Calculated properties

Calculations on a (010)-oriented InSe surface (Pnnm) (11.1 Å thick) with LDA yield a theoretical band gap of 0.0 eV. Measurements on bulk InSe (γ (InSe-I)) find a band gap of 1.27 eV (298 K). Calculations on a 2D sheet of orthorhombic GeS (1 layer thick) with HSE06@PBE yield a theoretical band gap of 2.3 eV. In experiments on GeS (Pnma), the band gap is 1.6 eV (nanostructure, 60 layers, absorption edge). With HSE06@PBE, we obtain for a (0001)-oriented ε-In$_{2}$S$_{3}$ surface (5.9 Å thick) a theoretical band gap of 2.3 eV. Experiment gives bulk In2S3 (I41/amd) a band gap of 2.1 eV. Calculations on a 2D sheet of GeSb$_{2}$S$_{2}$Te$_{2}$ (R3m) (1 layer thick) with rev-vdW-DF2 yield a theoretical band gap of 0.2 eV. With HSE06@PBE, we obtain for a (100)-oriented ordered Mg$_{0.4}$Cd$_{0.4}$Hg$_{0.2}$Te$_{0.2}$Se$_{0.8}$ surface (C2) (4.8 Å thick) a theoretical band gap of 2.1 eV. Calculations on a (110)-oriented zinc-blende GaAs surface (6.1 Å thick) with GLLB-SC yield a theoretical band gap of 1.0 eV. When bulk GaAs (F-43m) is measured, the band gap is 1.5 eV (0 K). With LDA, we obtain for a (10-10)-oriented trigonal Li$_{2}$ZrF$_{6}$ surface (4.3 Å thick) a theoretical band gap of 6.7 eV. Calculations on a 2D sheet of MoSTe (Cm) (2-layer) with HSE06@PBE yield a theoretical band gap of 1.4 eV. With HSE06, we obtain for a (001)-oriented rock-salt RbBr surface (Fm-3m) (6.8 Å thick) a theoretical band gap of 5.3 eV. In experiments on bulk RbBr (Fm-3m), the band gap is 7.2 eV. Calculations on a (11-20)-oriented Sc$_{2}$CS surface (P3m1) (5.7 Å thick) with WC yield a theoretical band gap of 1.1 eV. Calculations on a (010)-oriented ordered AlP$_{0.75}$As$_{0.25}$ surface (Cm) (3.9 Å thick) with PBE0@PBE yield a theoretical band gap of 3.6 eV. With PBE, we obtain for a (010)-oriented Si$_{4}$CGe$_{3}$ surface (Cm) (9.2 Å thick) a theoretical band gap of 0.0 eV. With PW91, we obtain for Ag$_{3}$HgLi$_{12}$ (Pm-3m) a theoretical band gap of 0.0 eV. With HSE06@PBE, we obtain for the (001) surface of B-Ta2O5 (C2/c) (5.4 Å film) a theoretical band gap of 4.5 eV. Experimentally, bulk Ta2O5 (phase not stated) has a band gap of 4.2 eV (300 K). Calculations on ordered Mo$_{0.5}$W$_{0.5}$S$_{2}$ (C2/m) with PBE+D3(BJ) yield a theoretical band gap of 0.8 eV. Measurements on Mo0.5W0.5S2 (alloy, P63/mmc) find a band gap of 1.4 eV (photoluminescence at ambient conditions). With PBE+D3(BJ), we obtain for a 2D sheet of ordered GaSe$_{0.875}$S$_{0.125}$ (Cm) (1 layer thick) a theoretical band gap of 2.1 eV.